Simulation summary

PrCuS₂ in P2₁/c, No. 14 was studied in r2SCAN+rVV10, where its D_calc equals 5.58 g/cm^3 and its E_compound − E_competing phases equals -35 meV atom⁻¹.

Within r²SCAN, V15P64S in C2 is found to have a D_calc of 3.43 g/cm^3, an E_compound − E_competing phases of 43 meV atom⁻¹ and a cohesive energy of 4.00 eV atom⁻¹.

Within HSE, Ba3Nd4O9 in Cc (remark: 4f levels left out) is found to have a calculated bandgap energy of 4.91 eV.

α-copper(II) orthovanadate was studied in r2SCAN+U+rVV10, where its K_0 equals 89 GPa. As measured, it has a bulk modulus of 52 GPa (high-pressure synchrotron X-ray diffraction).